Simulation summary

Measurements on PbS (Fm-3m) find a Poisson's ratio of 0.276 (isotropic average of measured elastic constants), a longitudinal speed of sound of 3450 m/s, or 3.45 km/s (300 K, ultrasonic pulse-echo), a transverse speed of sound of 2.05 km/s (from the shear modulus and density) and a Debye temperature of 228 K. At the r2SCAN+rVV10 level, galena (PbS) (Fm-3m) shows a Poisson's ratio (Voigt–Reuss–Hill average) of 0.272, a speed of sound (longitudinal, polycrystalline) of 3.777 km s⁻¹, an isotropic aggregate V_S of 2.115 km s⁻¹ and a Debye temperature from elastic constants of 236.3 K.
According to r²SCAN, L21 Fe2TaAl has a Poisson's ratio (Voigt–Reuss–Hill average) of 0.225, a speed of sound (longitudinal, polycrystalline) of 6.576 km s⁻¹, an isotropic aggregate V_S of 3.916 km s⁻¹ and a Debye temperature from elastic constants of 554.3 K.
When PbSe (Fm-3m) at ambient pressure is measured, the Poisson's ratio is 0.29 (300 K, from measured sound speeds, ultrasonic pulse-echo), the longitudinal speed of sound is 3200 m/s (300 K, ultrasonic pulse-echo), the transverse speed of sound is 1750 m/s (300 K, ultrasonic pulse-echo) and the Debye temperature is 138 K (200 K, calorimetric). According to r²SCAN, PbSe (Fm-3m) (at 4 GPa) has a Poisson's ratio (Voigt–Reuss–Hill average) of 0.290, a speed of sound (longitudinal, polycrystalline) of 3.626 km s⁻¹, an isotropic aggregate V_S of 1.973 km s⁻¹ and a Debye temperature from elastic constants of 216.9 K.
At the MS2 level, SnPdZr (F-43m) shows a Poisson's ratio (Voigt–Reuss–Hill average) of 0.294, a speed of sound (longitudinal, polycrystalline) of 5.109 km s⁻¹, an isotropic aggregate V_S of 2.760 km s⁻¹ and a Debye temperature from elastic constants of 332.0 K.
At the r²SCAN level, AlInO3 (Pm-3m) shows a Poisson's ratio (Voigt–Reuss–Hill average) of 0.285, a speed of sound (longitudinal, polycrystalline) of 7.324 km s⁻¹, an isotropic aggregate V_S of 4.016 km s⁻¹ and a Debye temperature from elastic constants of 621.8 K.
At the GGA-PBEsol level, cubic perovskite SnSrO3 shows a Poisson's ratio (Voigt–Reuss–Hill average) of 0.250, a speed of sound (longitudinal, polycrystalline) of 6.696 km s⁻¹, an isotropic aggregate V_S of 3.865 km s⁻¹ and a Debye temperature from elastic constants of 537.6 K.
According to GGA-PBEsol, Ru3Sb (Pm-3m) has a Poisson's ratio (Voigt–Reuss–Hill average) of 0.368, a speed of sound (longitudinal, polycrystalline) of 5.487 km s⁻¹, an isotropic aggregate V_S of 2.504 km s⁻¹ and a Debye temperature from elastic constants of 341.7 K.
According to GGA-PBEsol, Mn2CaSrO6 (Fm-3m) (remark: not the ground state) has a Poisson's ratio (Voigt–Reuss–Hill average) of 0.258, a speed of sound (longitudinal, polycrystalline) of 8.043 km s⁻¹, an isotropic aggregate V_S of 4.596 km s⁻¹ and a Debye temperature from elastic constants of 692.0 K.
Experimentally, CuCl (F-43m) has a Poisson's ratio of 0.396 (zincblende, Hill average from single-crystal stiffnesses, ultrasonic pulse), a longitudinal speed of sound of 3.512 km/s (zincblende, Hill average from single-crystal stiffnesses, ultrasonic pulse), a transverse speed of sound of 1.456 km/s (zincblende, Hill average from single-crystal stiffnesses, ultrasonic pulse) and a Debye temperature of 179.3 K (calorimetric, heat capacity at 2-16 K extrapolated to 0 K). According to GFN1-xTB (tight binding), nantokite (CuCl) has a Poisson's ratio (Voigt–Reuss–Hill average) of 0.401, a speed of sound (longitudinal, polycrystalline) of 4.412 km s⁻¹, an isotropic aggregate V_S of 1.794 km s⁻¹ and a Debye temperature from elastic constants of 219.5 K.
According to GGA-PBEsol, K4SnS4 (P-43m) has a Poisson's ratio (Voigt–Reuss–Hill average) of 0.293, a speed of sound (longitudinal, polycrystalline) of 3.543 km s⁻¹, an isotropic aggregate V_S of 1.918 km s⁻¹ and a Debye temperature from elastic constants of 205.5 K.
According to PBE+D3, L12 LaPb3 (Pm-3m) has a Poisson's ratio (Voigt–Reuss–Hill average) of 0.318, a speed of sound (longitudinal, polycrystalline) of 2.710 km s⁻¹, an isotropic aggregate V_S of 1.399 km s⁻¹ and a Debye temperature from elastic constants of 150.1 K.
According to GGA-PBE, pyrochlore TaAgO3 (Fd-3m) has a Poisson's ratio (Voigt–Reuss–Hill average) of 0.299, a speed of sound (longitudinal, polycrystalline) of 5.185 km s⁻¹, an isotropic aggregate V_S of 2.777 km s⁻¹ and a Debye temperature from elastic constants of 377.9 K.